Simulation summary

compound	symmetry	system	functional	calculated band gap [eV]	experimental value
Pb2ZnO3	C2/m	-	WC	1.82	-
LaCeCu2Sn2	P-3m1	+3% biaxial strain in the (11-20) plane	DFT (PBEsol)	0.00	-
AlGa2BN4	No. 8	-	DFT (PBE)	2.01	-
In7AlN7As	Pm	-	PBE+D3	0.00	-
In2AsN	No. 115	(001) biaxial strain, ε = -3%	vdW-DF	0.00	-
Ga2O3	No. 164	-	HSE06@PBE	3.96	Ga2O3 (phase not stated): band gap 4.6 eV (probably optical gap)
GaInAsSb	No. 160	uniaxial strain ∥ [11-20]: +0.75%	PBE+D3(BJ)	0.00	-
wurtzite ZnSe	P63mc	+0.75% biaxial strain in the (0001) plane	DFT (PBEsol)	1.26	unstrained ZnSe (wurtzite, P63mc): band gap 2.83 eV
AgCuSe	Cmcm	at 20 GPa	DFT (PBEsol)	0.00	-
AgHF2	R-3m	-	DFT (PBE)	1.55	-
ordered Ta1.5Nb1.5Sn	No. 155	in the unit cell of Ta3Nb3Ge2	DFT (PBEsol)	0.00	-
GaAl2N3	Cmc21	+1.5% shear strain between [010] and [100]	PBE0@PBE	5.42	GaAl2N3 (alloy, P63mc): band gap 4.87 eV (film, optical transmittance and reflectance)
Ni2Co2GeSi3	No. 6	(001) biaxial strain, ε = +2.4%	DFT (r2SCAN)	0.00	-
Cd5S2Se2Te	No. 119	-	TPSS	0.72	-
GaInS3	No. 8	(010) biaxial strain, ε = -0.75%	HSE06@PBE	1.97	unstrained GaInS3 (P61): band gap 2.73 eV (imaging spectroscopic ellipsometry)
Cs2SnI6	Fm-3m	+1.5% biaxial strain in the (001) plane, other dimensions held	HSEsol	0.72	-
W8CoNiSi2	P422	-	DFT (PBEsol)	0.00	-
ordered Zr0.5Ti0.5O2	No. 115	pressurized to 4 GPa	DFT (PBE)	2.35	Zr0.5Ti0.5O2 (alloy, Pbcn) at ambient pressure: band gap 3.65 eV (diffuse reflectance at room temperature)
GeS	-	two-dimensional crystal	GLLB-SC	2.19	-
ordered NbAs0.5P0.5	No. 9	(001) biaxial strain, ε = +1.6%	DFT (r2SCAN)	0.00	-
Ni6AuCu2Sn3	P-3m1	-	DFT (PBE)	0.00	-
ordered Hf0.25Zr0.75O2	No. 115	uniaxial strain ∥ [001]: +2.4%	DFT (PBE)	4.21	-
Pb2W	No. 181	in the unit cell of WSn2	hybrid DFT (HSE06)	0.00	-
PbCsCl2Br perovskite	No. 123	uniaxial strain ∥ [100]: -2%	revPBE	1.65	unstrained PbCsCl2Br (alloy, Pnma): band gap 2.88 eV
VGaC2	No. 156	under biaxial strain of +3.6% in the (0001) plane, other dimensions fixed	DFT (PBEsol)	0.00	-
VSi2	I4/mmm	on the lattice of MoSi2	optB88-vdW	0.00	unstrained VSi2 (P6222): band gap 0 eV (a metal, no gap)
Ir	Fd-3m	-	DFT (r2SCAN)	0.00	Ir (Fm-3m): band gap 0 eV (a metal, no gap)
Fe2PF	No. 166	in the unit cell of Co2PF	DFT (PBEsol)	0.00	-
TiLa2CaO6	No. 14	uniaxial strain ∥ [010]: +1.5%	DFT (PBEsol)	3.22	-
ordered WSe0.25S1.75	No. 160	-	DFT-LDA	0.88	-
Cd5ZnTe6	No. 157	(0001) biaxial strain, ε = +2%	HSEsol	1.34	-
ordered GaAs0.25Sb0.75	No. 215	-	PBE+D3(BJ)	0.00	GaAs0.25Sb0.75 (alloy, F-43m): band gap 0.68 eV (polycrystal, 300 K, optical)